First-principles data

ScGa2N3 in Amm2, orthorhombic by MACE-MPA-0 (machine-learned potential) (remark: without LO-TO splitting) => highest optical phonon frequency at Γ 647 1/cm
Sr2IrGa2 in C2/m, monoclinic by MACE-MPA-0 (machine-learned potential) (remark: without LO-TO splitting) => highest optical phonon frequency at Γ 183 1/cm
dolomite CaMgC2O6 in R-3, -0.8% uniaxial strain along [11-20] by PBEsol (remark: without LO-TO splitting) => highest optical phonon frequency at Γ 1441 1/cm; vs measured: unstrained CaMgC2O6 (R-3): highest zone-centre phonon = 1441 cm⁻¹ (295 K, Raman)
Eu2Pd2Ag in C2/c, monoclinic by r2SCAN (remark: without LO-TO splitting) => highest optical phonon frequency at Γ 174 1/cm
HfNbIr6 in Fm-3m, cubic by SevenNet-0 (machine-learned potential) (remark: without LO-TO splitting) => highest optical phonon frequency at Γ 140 1/cm
CaCrH6 in R-3, rhombohedral by PBEsol (remark: without LO-TO splitting) => highest optical phonon frequency at Γ 1494 1/cm
Mo3Au2 in I4/mmm by PET-MAD-S 1.6 (machine-learned potential) (remark: without LO-TO splitting) => highest optical phonon frequency at Γ 221 1/cm
LaCuAuGe2 in I-4m2, tetragonal by PET-OMAD-S (machine-learned potential) (remark: without LO-TO splitting) => highest optical phonon frequency at Γ 240 1/cm
YSc4AlN6 in P3m1, trigonal by PBEsol (remark: without LO-TO splitting) => highest optical phonon frequency at Γ 660 1/cm
Ti2FeCu9 in P4/mmm, tetragonal by PET-OMat-S (machine-learned potential) (remark: without LO-TO splitting) => highest optical phonon frequency at Γ 233 1/cm
Nb2Mo5 in C2/m by PET-OMAD-S (machine-learned potential) (remark: without LO-TO splitting) => highest optical phonon frequency at Γ 254 1/cm
RuPd2Si4 in R-3m, rhombohedral by MACE-MPA-0 (machine-learned potential) (remark: without LO-TO splitting) => highest optical phonon frequency at Γ 352 1/cm
La2GaTe in R-3m, rhombohedral by PBEsol (remark: without LO-TO splitting) => highest optical phonon frequency at Γ 159 1/cm
Zn2CrAl3O8 in R-3m, rhombohedral by rigid-ion Morse (force field) (remark: without LO-TO splitting) => highest optical phonon frequency at Γ 931 1/cm
Zn6SSeTe4 in P3m1, trigonal by MACE-MPA-0 (machine-learned potential) (remark: without LO-TO splitting) => highest optical phonon frequency at Γ 269 1/cm
antiperovskite Ba3SnO, -1.5% [001] uniaxial strain by PBEsol (remark: without LO-TO splitting) => highest optical phonon frequency at Γ 192 1/cm